Simulation summary

Q: What does HSE06 give for RbFeS2 (C2/m)?
A: The calculated largest Eg near the Fermi energy is 2.544 eV, the calculated E_gap (HOMO-LUMO) is 2.544 eV and the highest spin magnetic moment among all atomic sites is 3.438 μB.
As measured, RbFeS2 (C2/c) has an ordered moment of 1.8 μB (powder, for Fe, neutron diffraction).

Q: What does HISS give for neutral Vac_Co in TlCoCl3 (P6_3/mmc) (30-atom simulation cell)?
A: The calculated largest Eg near the Fermi energy is 3.701 eV, the calculated E_gap (HOMO-LUMO) is 0.051 eV, the M_tot per cell is 13 μB and the highest spin magnetic moment among all atomic sites is 2.650 μB.